1. Sn$_2$CSi$_5$ (#35): PBEsol (remark: without LO-TO splitting) highest optical phonon frequency at Γ 571 cm-1
2. InP (P42/mnm): LDA (remark: without LO-TO splitting) highest optical phonon frequency at Γ 353 cm-1 [experimental value: InP (F-43m): highest zone-centre phonon = 304 cm⁻¹ (at room temperature, by Raman scattering, on a single crystal)]
3. TiZrZn$_2$ (#99): PBEsol (remark: without LO-TO splitting) highest optical phonon frequency at Γ 242 cm-1
4. Fe$_3$V (#221): LDA (remark: without LO-TO splitting) highest optical phonon frequency at Γ 319 cm-1
5. lead diselenide (#140), -1.5% strain applied along the [100] axis: r2SCAN (remark: without LO-TO splitting) highest optical phonon frequency at Γ 271 cm-1
6. Sn2TiTe6 (R-3): optB88-vdW (remark: without LO-TO splitting) highest optical phonon frequency at Γ 221 cm-1
7. B2Ga2Al3As7 (R3m): PET-OMat-S (machine-learned potential) (remark: without LO-TO splitting) highest optical phonon frequency at Γ 619 cm-1
8. AlCuTi$_2$ (#38): PBEsol (remark: without LO-TO splitting) highest optical phonon frequency at Γ 380 cm-1
9. NbCrSr$_2$O$_6$ (#12), pressure: 6 GPa: r2SCAN (remark: not the ground state; without LO-TO splitting) highest optical phonon frequency at Γ 862 cm-1
10. yttrium monosilicide (#63), cell parameters taken from LuSi: HISS (remark: without LO-TO splitting) highest optical phonon frequency at Γ 402 cm-1
11. In$_4$YN$_5$ (#119): r2SCAN (remark: without LO-TO splitting) highest optical phonon frequency at Γ 599 cm-1
12. CuNiCaSi (#187): PBEsol (remark: without LO-TO splitting) highest optical phonon frequency at Γ 370 cm-1
13. BiAlO3 (R-3), on the lattice of BiGaO3: r2SCAN+D3(BJ) (remark: without LO-TO splitting) highest optical phonon frequency at Γ 708 cm-1
14. RuTi$_2$Si$_2$ (#71), (001) plane strained biaxially by -0.8%: PBEsol (remark: without LO-TO splitting) highest optical phonon frequency at Γ 535 cm-1
15. h-boron nitride (#194), +0.75% strain applied along the [1-100] axis: r2SCAN+rVV10 (remark: without LO-TO splitting) highest optical phonon frequency at Γ 1360 cm-1 [experimental value: unstrained BN (hexagonal layered (h-BN), P63/mmc): highest zone-centre phonon = 1365 cm⁻¹ (powder, Raman spectroscopy)]
16. InAu$_2$Sr (#166): HSE06 (remark: without LO-TO splitting) highest optical phonon frequency at Γ 147 cm-1
17. CaGeF$_6$ (#148): HSEsol+SOC (remark: without LO-TO splitting) highest optical phonon frequency at Γ 678 cm-1
18. SnGeO$_2$ (#129): rev-vdW-DF2 (remark: without LO-TO splitting) highest optical phonon frequency at Γ 662 cm-1
19. orthorhombic SnPd: PBEsol (remark: without LO-TO splitting) highest optical phonon frequency at Γ 189 cm-1
20. B8 magnesium telluride: AM05 (remark: without LO-TO splitting) highest optical phonon frequency at Γ 304 cm-1
21. PtCa$_4$ (#221): PBEsol (remark: without LO-TO splitting) highest optical phonon frequency at Γ 220 cm-1
22. Si$_3$Ge$_7$ (#160), (0001) plane strained biaxially by +2%: Tersoff (force field) (remark: without LO-TO splitting) highest optical phonon frequency at Γ 467 cm-1
23. LaSrO$_4$ (#8), (100) plane strained biaxially by +1.5%: PET-OMat-S (machine-learned potential) (remark: without LO-TO splitting) highest optical phonon frequency at Γ 1032 cm-1
24. ZrNaRbF$_6$ (#149): PET-MAD-S 1.6 (machine-learned potential) (remark: without LO-TO splitting) highest optical phonon frequency at Γ 558 cm-1
25. magnesium monoxide (#156), cell parameters taken from ZnO: PET-OMat-S (machine-learned potential) (remark: without LO-TO splitting) highest optical phonon frequency at Γ 639 cm-1 [experimental value: unstrained MgO (rocksalt, Fm-3m): highest zone-centre phonon = 396 cm⁻¹ (single crystal, 300 K, infrared spectroscopic ellipsometry)]
26. CdZn$_3$Be$_2$Se$_2$Te$_4$ (#5): PBEsol (remark: without LO-TO splitting) highest optical phonon frequency at Γ 467 cm-1
27. CdSb$_2$PbO$_6$ (#146): HSE06 (remark: without LO-TO splitting) highest optical phonon frequency at Γ 706 cm-1
28. Cd$_5$STe$_4$ (#160): r2SCAN (remark: without LO-TO splitting) highest optical phonon frequency at Γ 267 cm-1
29. Pb$_3$SnO$_4$ (#107): PBEsol (remark: doubtful: it relaxed to a cell whose proportions differ from the given one's by over 8%; without LO-TO splitting) highest optical phonon frequency at Γ 483 cm-1
30. FeTi$_3$Co$_4$ (#229), cell parameters taken from Co$_4$Mn$_3$Fe: PBEsol (remark: without LO-TO splitting) highest optical phonon frequency at Γ 361 cm-1
31. MgCaRb$_2$As$_2$ (#115): PBEsol (remark: without LO-TO splitting) highest optical phonon frequency at Γ 247 cm-1
32. Zn$_6$Ta$_2$Sc (#191): PET-OMat-S (machine-learned potential) (remark: without LO-TO splitting) highest optical phonon frequency at Γ 250 cm-1